Calculated properties

Compound, Space group, experimental value, Method, Remark, Theoretical band gap [eV]
Na3Ce2MgS6, C2/m, -, hybrid DFT (HSE06), -, 0.13
Cs3Tl3PbBr8, R-3m, -, hybrid DFT (HSE06), -, 3.95
C3H16As2N2O8, C2/c, -, hybrid DFT (HSE06), -, 6.49
La3CBi, Cmmm, -, r2SCAN+rVV10, -, 0.00
PbLu2Te4, P2/m, -, hybrid DFT (HSE06), -, 1.68
AlS, C2/m, -, r2SCAN+rVV10, -, 1.64
Li2CeBr6, P-31m, -, hybrid DFT (HSE06), -, 2.58
Rb2U2S5, Cmce, -, hybrid DFT (HSE06), -, 2.02
spinel HgCr2Se4, -, "band gap 0.8 eV (295 K, optical absorption edge)", DFT (r2SCAN), -, 0.00
K3Tl3CdF8, R-3m, -, hybrid DFT (HSE06), -, 4.79
Pd6Ge2P, P-62m, -, DFT (r2SCAN), -, 0.00
KPrF4, Pnma, -, hybrid DFT (HSE06), 4f levels left out, 9.42